{"compound": "AlLi5Te4", "space_group": "Pmmn, no. 59", "method": "optB86b-vdW", "ΔEf [eV/atom]": -0.89}
{"compound": "Al4TiHfLi2", "space_group": "P4/mmm, no. 123", "method": "r2SCAN", "ΔEf [eV/atom]": -0.29}
{"compound": "Au10Pd2Zr33C30", "space_group": "P3, no. 143", "method": "r2SCAN", "mass per unit volume [g/cm³]": 8.67, "formation energy with respect to competing phases [meV atom⁻¹]": 47, "E_coh [eV/atom]": 6.97, "density of states at the Fermi level [per eV per atom]": 0.36}
{"compound": "Ni14TiSi", "space_group": "C2/m, no. 12", "method": "r2SCAN", "modulus of rigidity [GPa]": 90, "E [GPa]": 237}
{"compound": "Mo2RuIn17SbO36", "space_group": "P1, no. 1", "method": "r2SCAN", "volume [Å^3/atom]": 12.2}
{"compound": "Cd3GeTe4", "space_group": "I-42m, no. 121", "method": "r2SCAN+rVV10", "ΔEf [eV/atom]": -0.29}
{"compound": "Ba3Sb2O", "space_group": "Pbam, no. 55", "method": "r2SCAN+rVV10", "volume [Å^3/atom]": 33.5, "experiment": "volume 33.35 Å³/atom (293 K, diffraction)"}
{"compound": "FeAl (iron monoaluminide)", "space_group": "P4/mmm, no. 123", "system": "(101) facet", "method": "r2SCAN", "surface energy per unit area [J/m^2]": 1.80}
{"compound": "orthorhombic GeS2", "space_group": "Fdd2", "method": "r2SCAN+rVV10", "ΔEf [eV/atom]": -0.39, "experiment": "GeS2 (P21/c): formation enthalpy -125 kJ/mol (at 298 K, by fluorine bomb calorimetry)"}
{"compound": "NdBa2SbO6", "space_group": "R-3, no. 148", "system": "(10-14) facet", "method": "r2SCAN", "surface energy per unit area [J/m^2]": 1.14}
{"compound": "Al2TmGe2", "space_group": "P-3m1, no. 164", "system": "(0001) facet", "method": "r2SCAN", "surface energy per unit area [J/m^2]": 0.83}
{"compound": "Ir5Co19", "space_group": "P-6m2, no. 187", "method": "r2SCAN", "bulk modulus [GPa]": 241}
{"compound": "Sn2Zr2Y3Sb", "space_group": "I4/mmm, no. 139", "method": "r2SCAN", "remark": "the magnetic order is undecided", "magnetic moment per atom [μB/atom]": 0.00}
{"compound": "Al2Ni3GeSe4", "space_group": "P63/mmc, no. 194", "method": "r2SCAN+rVV10", "volume [Å^3/atom]": 19.4}
{"compound": "Al2Ni20VB6", "space_group": "Fm-3m, no. 225", "system": "(111) facet", "method": "r2SCAN", "molecular H2O adsorption energy (DFT, r2SCAN) [eV]": -0.73}
{"compound": "Na7Nb2O9", "space_group": "P-1", "method": "r2SCAN", "remark": "the magnetic order is undecided", "highest magnetic moment on any atom [μB]": 0.86, "saturation magnetization [T]": 0.05, "energy advantage of parallel spin alignment over the best alternative arrangement [meV per magnetic atom]": -0.2}
{"compound": "LiSc8(NH)(NH2)3F20", "space_group": "P1", "method": "derived from HSE06, and from the study of self-trapping (r2SCAN, with the carrier's self-interaction removed), with any spin-orbit correction", "computed Eg (incl. any SOC shift) − STH level depth [eV]": 1.87}
{"compound": "Ag2O3 (disilver trioxide)", "space_group": "Fdd2, no. 43", "method": "r2SCAN+rVV10", "volume [Å^3/atom]": 12.2, "experiment": "volume 12.36 Å³/atom (diffraction)"}
{"compound": "RhTiLiGe", "space_group": "F-43m, no. 216", "method": "r2SCAN", "volume [Å^3/atom]": 13.6}
{"compound": "Al2Ru2Ca2B", "space_group": "P4/mmm, no. 123", "method": "r2SCAN", "mass per unit volume [g/cm³]": 4.17, "formation energy with respect to competing phases [meV atom⁻¹]": 23, "E_coh [eV/atom]": 4.78, "density of states at the Fermi level [per eV per atom]": 0.42}
{"compound": "Ir2ScY", "space_group": "Fm-3m, no. 225", "method": "r2SCAN", "modulus of rigidity [GPa]": 44.8, "E [GPa]": 123}
{"compound": "HfAl4C4", "space_group": "P63mc", "system": "temperature: 300, doping: 20", "method": "r2SCAN", "computed band gap with SOC (negative for band overlap) [eV]": 0.19}
{"compound": "MgCl2·2H2O", "space_group": "C2/m, no. 12", "method": "r2SCAN+rVV10", "modulus of rigidity [GPa]": 13, "E [GPa]": 34}
{"compound": "Sn2HfMg2Se8", "space_group": "P21, no. 4", "system": "Cu_{i}", "method": "r2SCAN+rVV10", "relaxation volume Ω_rel of an interstitial copper atom [Å³]": 7.4, "change in total cell magnetisation on addition of one copper atom [μB]": 0.00}